| crystal | space group | case | functional | remark | result | experiment |
|---|---|---|---|---|---|---|
| ordered Ag$_2$SiSe$_{0.5}$S$_{0.5}$Te$_2$ | No. 8 | - | mBEEF | - | electron band mass 0.16 mₑ | - |
| RuSe2 | Pa-3 | (001) surface, 9.0 Å film | DFT-PBEsol | - | E$_{surf}$ 1.19 J/m² | - |
| ordered Sc$_4$As$_{0.5}$P$_{0.5}$Bi$_3$ | No. 71 | - | PET-MAD-S 1.6 (machine-learned potential) | - | bulk modulus K 63 GPa | - |
| Cd$_6$TeSe$_5$ | No. 1 | - | DFT (LDA) | doubtful: it includes the strain energy of another functional's geometry | formation enthalpy -0.41 eV atom⁻¹ | - |
| RhRuTaGe | - | (100) surface slab, approximately 8 Å thick, with Co on the outermost Rh sites | DFT-r2SCAN | - | DOS within ~0.2 eV of E$_F$ 0.509 states/eV per atom | - |
| NbRbCs$_2$OF$_5$(100) | No. 107 | film thickness 9.9 Å | DFT-HSE06 | doubtful: the average over energy may be far from the value at the Fermi level itself, and can even change the other way | DOS within ~0.2 eV of E$_F$ 0.554 states/eV per atom | - |
| B11 CuTi | - | Ta replacing Ti, 1/16 substitution | optPBE-vdW | - | DOS within ~0.4 eV of E$_F$ 0.604 states/eV per atom | - |
| Cd$_2$La$_2$PSbO$_2$ | No. 99 | - | DFT-r2SCAN | - | lattice parameter a 4.264 Å; c-axis length 9.471 Å | - |
| ordered PbS$_{0.8}$Se$_{0.2}$(110) | No. 87 | film thickness 13.3 Å | HSE12 | - | VBM depth below vacuum 5.04 eV | - |
| Pd$_2$Ta(001) | No. 139 | film thickness 12.5 Å | DFT-PBEsol | - | work function 5.18 eV | - |
| Pd6Cu2Ge | P-62m | (10-10) surface, 18.8 Å film | DFT-PBEsol | - | E$_{surf}$ 1.64 J/m² | - |
| Cr$_3$B$_2$(101) | No. 127 | film thickness 7.6 Å | HISS | - | theoretical band gap 0.00 eV | bulk Cr3B2 (phase not stated): band gap = 0 eV (metallic, no gap) |
| NbHoBa$_2$O$_6$(110) | No. 225 | film thickness 8.9 Å | DFT-HSE06 | - | E$_{vac}$ − E$_{CBM}$ 2.69 eV | - |
| Ni$_4$PdSc$_5$(110) | No. 123 | film thickness 8.9 Å | r²SCAN+rVV10 | - | work function 3.61 eV | - |
| BiLa$_{14}$Mg | No. 123 | - | r²SCAN+D3(BJ)+SOC | - | DOS within ~0.4 eV of E$_F$ 1.348 states/eV per atom | - |
| Zn$_{11}$NiHf | No. 2 | neutral missing Zn atom (next to 1 Hf, 1 Ni and 12 Zn), simulation box of 26 atoms | DFT-HSE06 | - | DOS within ~0.4 eV of E$_F$ 0.283 states/eV per atom | - |
| AlGa$_2$N$_3$ | No. 9 | Mn replacing Al, 1/6 substitution | RS-DDH | doubtful | theoretical maximum bandgap in the neighbourhood of the Fermi energy 1.803 eV | AlGa2N3 (alloy, P63mc): band gap = 4.09 eV (film, photoluminescence peak) |
| Pt$_3$Sb$_2$(110) | No. 72 | film thickness 22.3 Å | DFT-HSE06 | - | DOS within ~0.2 eV of E$_F$ 0.268 states/eV per atom | - |
| Ga$_2$NiSc$_6$ | No. 189 | neutral missing Sc atom (14-fold site), simulation box of 27 atoms | DFT-HSE06 | - | DOS within ~0.4 eV of E$_F$ 0.610 states/eV per atom; spin polarization around the Fermi energy 27.02 %; max. atomic spin moment m$_s$ 0.335 μB | - |
| MgCd7O8 | P3m1 | Au substituting for Cd (site 2 of 3), 1 in 21 | DFT-PBEsol | doubtful: the moment doesn't fit the electron count, so bands are partly filled on this k-mesh | net magnetic moment of the simulation cell (spin only) 0.752 μB; max. atomic spin moment m$_s$ 0.232 μB | - |
| AgCaGe$_2$(010) | No. 62 | film thickness 10.8 Å | DFT-r2SCAN | - | work function 3.75 eV | - |
| Zn$_2$Cd$_3$MgO$_6$ | No. 6 | neutral Zn-on-Cd antisite (site 2 of 3), 24 atoms per supercell, pure elements as reference | DFT-HSE06 | doubtful: it includes the strain energy of another functional's geometry | ΔE$_f$ -1.12 eV | - |
| LiNbO3-type ZnGeO$_3$ | No. 161 | Sn replacing Ge, 1/8 substitution | DFT-PBEsol | - | substitutional energy 0.19 eV | - |
| Pb5SnSSe5 | P1 | - | DFT-HSE06 | - | lattice parameter a 4.322 Å; lattice constant b 8.664 Å; c-axis length 9.733 Å | - |
| CuCr4AlSe8 | F-43m | I substituting for Se (next to 3 Cr and 1 Cu), 12.5% I | DFT (LDA) | doubtful: the moment doesn't fit the electron count, so bands are partly filled on this k-mesh | net magnetic moment of the simulation cell (spin only) 12.62 μB; max. atomic spin moment m$_s$ 2.900 μB | - |
| Mg3RhPt2 | P-3m1 | neutral Rh vacancy, 48-atom cell | rev-vdW-DF2 | - | DOS within ~0.4 eV of E$_F$ 0.266 states/eV per atom | - |
| MnPd14Ag | P4/mmm | neutral O interstitial, 32-atom cell | DFT-r2SCAN | - | DOS within ~0.4 eV of E$_F$ 1.068 states/eV per atom; spin polarization around the Fermi energy -9.44 %; net magnetic moment of the simulation cell (spin only) 13.4 μB; max. atomic spin moment m$_s$ 4.239 μB | - |
| YLaO$_2$ | No. 166 | - | DFT-PBEsol | - | formation enthalpy -2.90 eV atom⁻¹ | - |
| β-Ge$_3$N$_4$ | - | Ru replacing Ge, 1/12 substitution | Hartree-Fock | - | theoretical maximum bandgap in the neighbourhood of the Fermi energy 10.38 eV; theoretical HOMO-LUMO gap 10.38 eV | - |
| Cr8Ru | I4/mmm | - | DFT-r2SCAN | - | bulk modulus K 283 GPa | - |
| ordered In$_{0.5}$Al$_{0.5}$As | No. 38 | neutral missing As atom (next to 3 Al, 1 As and 1 In), simulation box of 48 atoms | DFT-PBEsol | - | DOS within ~0.4 eV of E$_F$ 0.344 states/eV per atom | - |
| In$_3$Ni$_2$ | No. 164 | - | SevenNet-0 (machine-learned potential) | - | formation enthalpy -0.16 eV atom⁻¹ | formation enthalpy = -103.6 kJ/mol (298.15 K, experimental value quoted from Schmid) |